Simulation summary

formula & symmetry & system & functional & remark & result & expt. \\
\hline
Rh4NiRuAl6 & I4/mmm & - & PET-OMat-S (machine-learned potential) & - & B0 186 GPa & - \\
Zr5Zn & P4/mmm & - & PBEsol & - & electronic DOS in a window of about ±0.2 eV centered on the Fermi energy 1.210 states/eV per atom & - \\
intermetallic Hf2Ru3Ni & R-3m, no. 166 & - & PBEsol & - & elastic constant C33 362.8 GPa; elastic constant C44 84.35 GPa; isotropically averaged Drude plasma energy 3.473 eV; ħω_p,ab 3.583 eV; Drude ħω_p (c-axis component) 3.241 eV; product of resistivity and electron mean free path, averaged over directions 9.624 10⁻¹⁶ Ω m² & - \\
Al7As4Sb3 & R3m, no. 160 & - & PBEsol & - & volume 25.5 A^3/atom & - \\
gamma′-Ni3Al & Pm-3m, no. 221 & +3.6% (110) biaxial strain, out-of-plane dimension fixed & SevenNet-l3i5 (machine-learned potential) & - & E_strained − E_unstrained 36.11 meV per atom; direction-averaged in-plane stress σip (positive for tension) 12.99 GPa & - \\
Na2AcLuSe4 & P2/m & - & r2SCAN & - & D_calc 5.732 g/cm^3; average distance from each atom to its closest neighbor 2.942 Å; unit-cell parameter a 7.385 Å; unit-cell edge length b 4.275 Å; unit cell dimension c 7.440 Å; lattice parameter β (conventional cell) 109.6 ° & - \\
zinc tin oxide Zn2SnO4 & Pbam, no. 55 & - & DD-RSH-CAM & - & calculated minimum direct band gap 4.489 eV & - \\
lithium aluminum tin sulfide LiAlSnS4 & I-4, no. 82 & - & r2SCAN & doubtful & direction-averaged hole mass mh (harmonic mean) 1.737 mₑ & - \\
Al3P2Sb & Cm, no. 8 & - & AM05 & doubtful: it includes the strain energy of another functional's geometry & E_f -0.31 eV/atom & - \\
LaMnBiO6 & P312 & - & r2SCAN & not the ground state & me* 0.66 mₑ & - \\
sodium palladium fluoride Na2PdF6 & P-3m1, no. 164 & - & HLE16 & - & direction-averaged optical dielectric constant 2.405; mean long-wavelength refractive index 1.551; Δn (ne − no) -0.112 & - \\
CdGeSeTe & P3m1 & - & r2SCAN+D3(BJ) & - & volume 29.6 A^3/atom & - \\
intermetallic VWRhNi & Pmmm, no. 47 & - & r2SCAN & - & E_f -0.17 eV/atom & - \\
TiMoVCrC2 & P4mm & - & HSEsol & - & B0 290 GPa & - \\
Ti2Sn & P63/mmc & - & LDA & doubtful: the average over energy may be far from the value at the Fermi level itself, and can even change the other way & electronic DOS in a window of about ±0.2 eV centered on the Fermi energy 0.671 states/eV per atom & - \\
sodium yttrium silver selenide NaY2AgSe4 & P2/m, no. 10 & [010] axis strained uniaxially by -3% & PBEsol & without LO-TO splitting & highest-frequency Γ mode without LO–TO splitting 222 cm-1 & - \\
intermetallic Mg2Sc2Ni & Fmmm, no. 69 & - & MACE-MPA-0 (machine-learned potential) & - & volume 20.4 A^3/atom & - \\
In2Ga3AsSb4 & R3m, no. 160 & - & r2SCAN & without LO-TO splitting & highest-frequency Γ mode without LO–TO splitting 245 cm-1 & - \\
intermetallic NiAl & C2/m, no. 12 & - & PET-OMAD-S (machine-learned potential) & - & B0 153 GPa & NiAl (Pm-3m): bulk modulus = 166 GPa \\
magnesium selenide MgSe & R3m, no. 160 & [1-100] axis strained uniaxially by +1% & revTPSS & - & volume 26.6 A^3/atom & - \\
PbSnSSe & P2/m, no. 10 & biaxial ε∥ = +0.8%, (010) plane & r2SCAN & - & unit-cell parameter a 7.407 Å; unit-cell edge length b 4.216 Å; unit cell dimension c 7.410 Å; D_calc 6.652 g/cm^3; average distance from each atom to its closest neighbor 2.987 Å; shortest S–X distance (X in the first shell) 2.970 Å & - \\
SrSnP2O8 & C2/m, no. 12 & - & PBEsol & - & me* 0.64 mₑ & - \\
SrRuNi & Imma & - & r2SCAN & - & D_calc 7.641 g/cm^3; average distance from each atom to its closest neighbor 2.727 Å; unit-cell parameter a 4.958 Å; unit-cell edge length b 5.492 Å; unit cell dimension c 7.897 Å; Ru-site bond length averaged over the 6 nearest neighbours 2.630 Å & - \\
Rb2TaNbO6 & Imm2 & - & HISS & - & calculated bandgap energy 4.42 eV & - \\
Heusler MnRh2Sn & - & - & optPBE-vdW & - & volume 15.7 A^3/atom & volume = 15.27 Å³/atom (diffraction) \\
hafnium titanium nitride Hf2TiN & P6_3/mmc, no. 194 & - & PBEsol & - & elastic constant C33 302.7 GPa; elastic constant C44 70.38 GPa; Poisson's ratio (Voigt–Reuss–Hill average) 0.268; speed of sound (longitudinal, polycrystalline) 4.955 km s⁻¹; transverse elastic wave velocity in the polycrystal 2.788 km s⁻¹; Debye temperature from elastic wave velocities 367.9 K & - \\
rutile-type IrO2 & - & - & r2SCAN & - & unit-cell parameter a 4.487 Å; unit cell dimension c 3.162 Å; D_calc 11.70 g/cm^3; average distance from each atom to its closest neighbor 1.959 Å & a = 4.497, c = 3.142 Å (powder X-ray diffraction), density = 11.7 g/cm³ \\
Ga6N5P & P31m, no. 157 & - & r2SCAN+rVV10 & - & volume 12.5 A^3/atom & - \\
lead oxide PbO2 & Pnnm, no. 58 & under 4.5 GPa & r2SCAN0 & doubtful & calculated bandgap energy 1.35 eV & PbO2 (β, P42/mnm) at ambient pressure: optical gap = 1.7 eV \\
intermetallic La2InGa3Al4 & Amm2, no. 38 & [001] axis strained uniaxially by -0.8% & r2SCAN & - & electronic DOS in a window of about ±0.2 eV centered on the Fermi energy 0.496 states/eV per atom; E_strained − E_unstrained 0.272 meV per atom; uniaxial stress (+ tensile, − compressive) -0.549 GPa & - \\
tantalum vanadium carbide Ta4V2C3 & P3m1, no. 156 & - & r2SCAN & - & electronic DOS in a window of about ±0.2 eV centered on the Fermi energy 0.331 states/eV per atom & - \\
NaLi3Be2Te3S & Cm, no. 8 & - & r2SCAN+rVV10 & - & E_f -0.92 eV/atom & - \\